Computed values

In$_{3}$GaAl$_{2}$N$_{6}$ (P3m1), +1.2% (0001) biaxial strain / HSE06 / unit-cell parameter a 3.365 Å / c-axis lattice parameter 16.22 Å / calculated density 5.765 g/cm3 / average nearest-neighbor distance ⟨d$_{NN}$⟩ 1.982 Å / minimum first-shell coordination distance d$_{min}$ of In 2.097 Å / maximum first-shell bond length around indium 2.183 Å
B1 PbS / PET-OMAD-S (machine-learned potential) (remark: without LO-TO splitting) / maximum zone-center phonon frequency (no LO-TO splitting) 71 1/cm; vs expt.: highest zone-centre phonon = 65 cm⁻¹ (at 300 K)
RbLi2Sb (Amm2) / SevenNet-0 (machine-learned potential) / bulk modulus K 20 GPa
ordered Cs$_{0.5}$K$_{0.5}$Cl$_{0.5}$I$_{0.5}$ (R3m) / PET-OMAD-S (machine-learned potential) / atomic volume 41.6 Å³/atom
WRh$_{7}$ (Fm$\bar{3}$m) / PET-MAD-S 1.6 (machine-learned potential) / polycrystalline longitudinal sound velocity 5.747 km/s / transverse acoustic velocity v$_{T}$ in polycrystalline form 3.181 km/s / Θ$_{D}$ (elastic) 438.8 K
Sr$_{3}$Al$_{2}$Se$_{6}$ (I4/mmm) / r2SCAN / density of states within about 0.4 eV of the Fermi energy 0.088 states/eV per atom
KRb3SeSO6 (P3m1, #156) / PBEsol / G$_{Hill}$ 10.89 GPa / Young's modulus (Voigt–Reuss–Hill average) 28.73 GPa / elastic constant C$_{11}$ 51.99 GPa / elastic constant C$_{12}$ 20.68 GPa / elastic constant C$_{13}$ 16.51 GPa / elastic constant C$_{33}$ 33.87 GPa
ZnGe (Cmc2$_{1}$) / r2SCAN / atomic volume 20.0 Å³/atom
TlF (P4/nmm) / rVV10 / lowest zone-centre optic mode frequency (negative when imaginary) 37.89 1/cm
CuPt$_{2}$Zn (I$\bar{4}$m2) / r2SCAN / room-temperature resistivity 13.7 μΩ·cm
Ca3Cd2Sb4 (C2/m) / PBEsol (remark: without LO-TO splitting) / maximum zone-center phonon frequency (no LO-TO splitting) 191 1/cm
Ta$_{3}$In (P4/mmm), [001] axis strained uniaxially by +0.8% / HSE12s / calculated E$_{gap}$ 0.00 eV